We ran PET-OMat-S (machine-learned potential) on HfZrNbN3 (P-3m1) (P-3m1 ordered phase, 33% dissimilar pairs) and found that its cell volume per atom is 11.6 Å³/atom.
When TiTaNbRu3 (Amm2) (-3.6% biaxial (010) strain at constant perpendicular cell length) is calculated with DFT-PBEsol, the D(E) averaged from about 0.2 eV below to about 0.2 eV above E_F is 0.741 states/eV per atom, the strain-induced change in total energy is 78.37 meV/atom and the mean in-plane stress σ_∥ (positive = tensile) is -24.58 GPa.
When Mg3Y2As4 (P-43m) (biaxially strained by +0.75% in the (001) plane) is calculated with DFT (LDA), the hole effective mass (harmonic mean over directions) is 0.440 m_0, the strain-induced change in total energy is 0.874 meV/atom and the mean in-plane stress σ_∥ (positive = tensile) is 0.659 GPa.
We ran DFT-PBEsol on RbBiO3 (Pm-3m) (-2.4% [110] uniaxial strain, lateral dimensions fixed) (remark: doubtful) and found that its D(E) averaged from about 0.2 eV below to about 0.2 eV above E_F is 0.392 states/eV per atom.
When a 2D slab of ZrPb3S8 is calculated with DFT-PBEsol (remark: doubtful), the workfunction is 6.59 eV.
When IrRhPt6 (P-6m2) (-2.4% biaxial strain in the (0001) plane) is calculated with DFT-PBE, the D(E) averaged from about 0.2 eV below to about 0.2 eV above E_F is 1.644 states/eV per atom.
We ran PET-OMat-S (machine-learned potential) on Cd2WC2 (Imm2) and found that its E_f is 0.96 eV atom⁻¹.
In experiments on In0.5Al0.5N (alloy, wurtzite, P63mc), the optical gap is 2.56 eV (film, sputtered on sapphire, degenerate n-type 10^20-10^21 cm-3, Burstein-Moss shifted). We ran PBE0@PBE on ordered In0.5Al0.5N (R3m) and found that its calculated min. direct gap is 2.518 eV.
We ran DFT-PBE on PdNi3Si6 (R-3m) and found that its E_f is -0.41 eV atom⁻¹.
When TaNbS4 (P-6m2) is calculated with rVV10, the E_f is -1.16 eV atom⁻¹.
We ran PBE+D3(BJ) on ordered W0.75Mo0.25Se2 (Pmm2) (biaxially strained by +1% in the (010) plane) and found that its a-axis length is 3.310 Å, its b-axis length is 12.71 Å, its lattice constant c is 5.734 Å, its ρ is 8.808 g/cm³, its average nearest-neighbor distance ⟨d_NN⟩ is 2.537 Å and its minimum first-shell coordination distance d_min of Mo is 2.534 Å.
When PbSi5Ge6 (P3m1) (+2% uniaxial strain along [0001]) is calculated with SevenNet-l3i5 (machine-learned potential), the strain-induced change in total energy is 2.080 meV/atom and the longitudinal stress in uniaxial tension (+) or compression (−) is 1.414 GPa.
In the lab, SnO2 (P42/mnm) shows a Young's modulus of 236 GPa (298 K) and a Poisson's ratio of 0.29 (298 K). In the lab, SnO2 (cassiterite (rutile structure), P42/mnm) shows a shear modulus of 101.8 GPa (298 K, isotropic average). In the lab, SnO2 (rutile, P42/mnm) shows a longitudinal speed of sound of 7.14 km/s (polycrystal) and a transverse speed of sound of 3.75 km/s (polycrystal). We ran DFT-r2SCAN on alpha-PbO2-type SnO2 and found that its G_VRH is 91.97 GPa, its E_VRH is 239.2 GPa, its ν_H is 0.301, its speed of sound (longitudinal, polycrystalline) is 6.790 km/s and its speed of sound (shear waves, polycrystal) is 3.626 km/s.
We ran DFT-PBE on Sc4AlN5 (I4/mmm) and found that its E_f is -1.69 eV atom⁻¹.
We ran DFT (LDA) on AlB7N8 (Pmm2) (at 3 GPa) and found that its electron effective mass is 0.49 m_0.
When ScInO3 (R32) (+2% biaxial strain in the (0001) plane) is calculated with DFT-PBE, the strain-induced change in total energy is 9.863 meV/atom and the mean in-plane stress σ_∥ (positive = tensile) is 5.995 GPa.
When AuMn (Pm-3m) is calculated with DFT-PBEsol (remark: not the ground state), the magnetization M is 2.02 Bohr magnetons per atom.
We ran vdW-DF-C09 on PtNiSi (P3m1) and found that its D(E) averaged from about 0.2 eV below to about 0.2 eV above E_F is 0.430 states/eV per atom.
When Sr2ZrGeO6 (Amm2) is calculated with PBE0@PBE, the calculated band-gap energy is 4.84 eV.
Experiment gives BN (P63/mmc) at ambient pressure a volume of 9.04 Å³/atom (diffraction). We ran rev-vdW-DF2 on h-BN (P = 2 GPa) and found that its cell volume per atom is 8.5 Å³/atom.
Experimentally, ZrC (B1, Fm-3m) has a formation enthalpy of -0.9416 eV/atom (298 K). When ZrC (P63/mmc) is calculated with DFT-r2SCAN, the E_f is -0.87 eV atom⁻¹.
We ran DFT-PBEsol on ThCo2Sn2 (P4/nmm) (ISPIN = 1) and found that its D(E) averaged from about 0.2 eV below to about 0.2 eV above E_F is 1.093 states/eV per atom and its ΔE vs. the FM-initialized calculation is 20.71 meV per Co atom.
We ran RPBE on Pb2SbF (P4/mmm) and found that its elastic tensor component C13 is 23.19 GPa, its elastic tensor component C33 is 50.14 GPa, its elastic tensor component C44 is 20.00 GPa, its ν_H is 0.294, its speed of sound (longitudinal, polycrystalline) is 2.922 km/s and its speed of sound (shear waves, polycrystal) is 1.578 km/s.
We ran revPBE on a 2D slab of In2Te3 and found that its D(E) averaged from about 0.2 eV below to about 0.2 eV above E_F is 0.360 states/eV per atom.
When ordered WS0.5Se1.5 (P2/m) (biaxially strained by +1% in the (001) plane) is calculated with MACE-MPA-0+D3(BJ) (machine-learned potential), the cell volume per atom is 20.1 Å³/atom.
When AgInSeS (I212121) is calculated with DFT-r2SCAN, the hole effective mass (harmonic mean over directions) is 0.267 m_0.
In the lab, MgSiN2 (Pna21) shows a smallest direct gap of 6.35 eV (film, optical transmittance). When orthorhombic MgSiN2 (Pna21) is calculated with PBE0, the calculated min. direct gap is 6.716 eV.
Measurements on GeSe (Pnma) find a = 10.818, b = 3.833, c = 4.388 Å (powder XRD, on the paper's own axes). Measurements on unstrained GeSe (orthorhombic, Pnma) find a density of 5.56 g/cm³. We ran rVV10 on alpha-GeSe (Pnma) (+1% biaxial strain in the (100) plane) and found that its a-axis length is 11.25 Å, its b-axis length is 3.991 Å, its lattice constant c is 4.530 Å, its ρ is 4.952 g/cm³, its average nearest-neighbor distance ⟨d_NN⟩ is 2.612 Å and its minimum first-shell coordination distance d_min of Ge is 2.612 Å.
Experiment gives unstrained SnS2 (P-3m1) an electronic permittivity of 5.7 (along c). When 1T-SnS2 (biaxially strained by -1.2% in the (0001) plane) is calculated with PBE+D3(BJ), the lowest optical-branch frequency at the BZ center (negative for an imaginary mode) is 204.4 1/cm and the orientationally averaged electronic relative permittivity ε_r,∞ is 7.912.
We ran MACE-MPA-0 (machine-learned potential) on wurtzite SiGe (P63mc) and found that its G_VRH is 46.43 GPa, its E_VRH is 116.0 GPa and its energy difference ΔE with respect to the Pmc21 phase is 14.52 meV/atom.
When ordered Ge0.5Si0.5O2 (Pmn21) (sheared by +3% between the [001] and [100] axes) is calculated with DFT-PBEsol, the electron effective mass is 0.37 m_0.
We ran DFT (LDA) on Fe2SiO4 (Fmm2) (sheared by +6.75% between the [010] and [100] axes) and found that its magnetization M is 0.00 Bohr magnetons per atom.